Computed values

| crystal | symmetry | system | functional | remark | result | experiment |
|---|---|---|---|---|---|---|
| HfWN2 | P-3m1 | +1% biaxial strain in the (10-10) plane | BLYP | - | N(E) within ~0.2 eV of EF 0.218 states/eV per atom; average vF 4.136 10⁵ m/s | - |
| tetragonal AlIn6As7 | I-4m2 | -3% axial strain in the [110] direction | PBEsol | - | calculated band gap Eg 0.00 eV | - |
| BiSb | R3m | +4.5% biaxial strain in the (11-20) plane | PBE+D3(BJ) | - | lowest q = 0 optical phonon frequency ν_opt (minus sign if imaginary) 87.37 cm⁻¹ | - |
| rhombohedral SnGeS2 | R-3m | - | SevenNet-l3i5 (machine-learned potential) | - | isotropic shear modulus μ (Hill approximation) 28.23 GPa; VRH Young's modulus 73.05 GPa; elastic tensor component C11 93.65 GPa; elastic tensor component C12 34.81 GPa; elastic tensor component C13 47.86 GPa; elastic tensor component C33 82.63 GPa | - |
| orthorhombic TiCrCN | Pmmm | applied [010]–[001] shear of +4.5% | MACE-MPA-0 (machine-learned potential) | - | E(ε) − E(0) 5.796 meV/atom; shear stress τ 4.700 GPa | - |
| Ga2AlBN4 | Cm | - | r2SCAN+rVV10 | - | volume 9.7 Å³/atom | - |
| A-La2O3 | - | (0001) plane strained biaxially by +3% | GW (G0W0@PBE) | - | calculated band gap Eg 4.95 eV | unstrained La2O3 (P-3m1): band gap 5.5 eV (optical edge) |
| GeSb2Se2Te2 | - | freestanding sheet | r2SCAN | doubtful | ionization potential (IP) 5.99 eV | - |